Simulation summary

In2O3 (space group Pbcn) | GGA-PBEsol | calculated band gap: 0.96 eV; vs experiment: In2O3 (cubic bixbyite, Ia-3): band gap 2.7 eV (single crystal, photoemission)